First-principles data

We ran PBEsol+DMFT at 600 K with no U on the anions, paramagnetic on pyroxene CaCoGe2O6 (double counting: following, bands: pbesol, kelvin: 600) and found that its E_g (DMFT, paramagnetic) is 1.56 eV, its largest dynamically screened local magnetic moment along a single axis in the paramagnetic phase (DMFT) is 2.83 μ_B and its largest DMFT instantaneous local moment m_inst along the spin quantisation axis is 2.86 μ_B.
When the (100) surface of MgHgSn2P4 (I-4) is calculated with r2SCAN, the γ_surf is 0.67 J m⁻².
We ran r2SCAN on Ti5VIr6 (Immm, no. 71) and found that its maximum local magnetic moment is 1.50 μ_B, its magnetisation μ_0M is 0.00 T, its magnitude of the spin polarisation P at the Fermi energy is 0.00 % and its ferromagnetic stabilization energy relative to the lowest competing magnetic order is -28 meV per magnetic atom.
We ran r2SCAN on Mn2Sn3O8 (P63mc, no. 186) and found that its shear modulus G is 48 GPa and its Young modulus is 129 GPa.
We ran r2SCAN on NaCaP (P-62m, no. 189) and found that its density is 2.30 g/cm^3, its decomposition energy (negative if stable) is 27 meV atom⁻¹ and its cohesive energy per atom is 3.15 eV atom⁻¹.
When antiperovskite Ti3TlC (double counting: fixed, bands: pbesol, kelvin: 600) is calculated with PBEsol+DMFT at 600 K with a fixed double counting, paramagnetic, the E_g (DMFT, paramagnetic) is 0.0 eV, the DMFT mass enhancement is 1.32, the coefficient of the T-linear electronic heat capacity per formula unit in DMFT is 12.8 mJ/(mol K²), the largest dynamically screened local magnetic moment along a single axis in the paramagnetic phase (DMFT) is 0.21 μ_B and the largest DMFT instantaneous local moment m_inst along the spin quantisation axis is 1.62 μ_B.
When DyZnAl (P63/mmc, no. 194) is calculated with r2SCAN, the shear modulus G is 59.8 GPa and the Young modulus is 143 GPa.
When Ra2IrO5 (Pnma, no. 62) is calculated with r2SCAN+rVV10, the maximum local magnetic moment is 1.00 μ_B, the magnetisation μ_0M is 0.00 T and the ferromagnetic stabilization energy relative to the lowest competing magnetic order is -70 meV per magnetic atom.
We ran r2SCAN+U on Li4Fe7O12 (C2/m, no. 12) and found that its maximum local magnetic moment is 3.94 μ_B, its magnetisation μ_0M is 0.00 T and its ferromagnetic stabilization energy relative to the lowest competing magnetic order is -39 meV per magnetic atom.
We ran r2SCAN0 on Sr3Ga2O6 (P21/c, no. 14) and found that its V/N is 16.1 A^3/atom.
When Rb2SiP2 (Ibam) is calculated with HSE06, on LAK's cells, the HSE06 bandgap deformation potential dE_g/dlnV is -0.81 eV and the HSE06 bandgap pressure coefficient dE_g/dP is 31.7 meV per GPa.
When As (I-43m, no. 217) is calculated with r2SCAN+rVV10, the E_f is 0.20 eV atom⁻¹. Measurements on As (yellow) find a formation enthalpy of 15 kJ/mol (298 K).
When Rb2Sr3I8 (R-3m) is calculated with r2SCAN, the density is 3.50 g/cm^3, the decomposition energy (negative if stable) is 10 meV atom⁻¹ and the cohesive energy per atom is 3.19 eV atom⁻¹.
We ran r2SCAN on SrAl2Se4 (Fddd, no. 70) and found that its bulk modulus B_0 is 37 GPa.
We ran r2SCAN on a (210) slab of Fe3NiN (Pm-3m, no. 221) and found that its γ_surf is 1.86 J m⁻².
We ran HSE06 on AgZn2GaSe4 (I-42m, no. 121) and found that its calculated energy band gap is 1.77 eV.
We ran r2SCAN+rVV10 on Ag3NbTe4 (P-43m, no. 215) and found that its relative mass taken up as O2 in the first step is 1.3 %.
We ran r2SCAN on Fe3SnGe2 (P6/mmm, no. 191) and found that its calculated energy band gap is 0.00 eV.
When Sm2Ir3Ge5 (Ibam, no. 72) is calculated with r2SCAN, the density is 11.27 g/cm^3, the decomposition energy (negative if stable) is -24 meV atom⁻¹ and the electronic density of states at the Fermi level N(E_F) is 0.34 per eV per atom.
When AgSn4Se8 (R-3m, no. 166) is calculated with r2SCAN+rVV10, the V/N is 26.1 A^3/atom.
When K3SbS3 (P213, no. 198) is calculated with HSE06, the calculated energy band gap is 3.55 eV.
When a (010) slab of K4P2O6·4H2O (Cc, no. 9) is calculated with r2SCAN+rVV10, the γ_surf is 0.41 J m⁻².
When La2Mn3Cu9As7 (P-6, no. 174) is calculated with r2SCAN, the shear modulus G is 46 GPa and the Young modulus is 120 GPa.
We ran r2SCAN on Ru5ZnSi4 (P4/mmm, no. 123) and found that its E_f is -0.57 eV atom⁻¹.
When Ba2Pd(AsO4)2 (C2/m, no. 12) is calculated with r2SCAN+rVV10, the calculated energy band gap is 2.01 eV.
When ThMnSi2 (Cmcm, no. 63) is calculated with r2SCAN, the bulk modulus B_0 is 102 GPa.
When MgNiGe2O6 (R3, no. 146) is calculated with r2SCAN+U, the calculated direct band gap is 4.14 eV.
We ran r2SCAN on RhCu7 (Fm-3m, no. 225) and found that its exothermicity of reaction with solid S is 1.20 eV per S atom and its first-stage gravimetric S uptake capacity is 5.2 %.
When zinc-blende InAs is calculated with r2SCAN+rVV10, the shear modulus G is 29 GPa and the Young modulus is 74 GPa. In the lab, it shows a shear modulus of 29.5 GPa (isotropic average of measured elastic constants) and a Young's modulus of 74 GPa.
We ran r2SCAN+rVV10 on the (311) surface of BaSeF (Cmce) and found that its γ_surf is 0.50 J m⁻².
We ran HSE06 on zinc-blende GaN (F-43m, no. 216) and found that its calculated direct band gap is 3.00 eV. In experiments on it, the band gap is 3.23 eV (cubic, 300 K).
We ran r2SCAN on RbLiO (Pnma) and found that its V/N is 16.9 A^3/atom. Experiment gives it a volume of 17.11 Å³/atom (diffraction).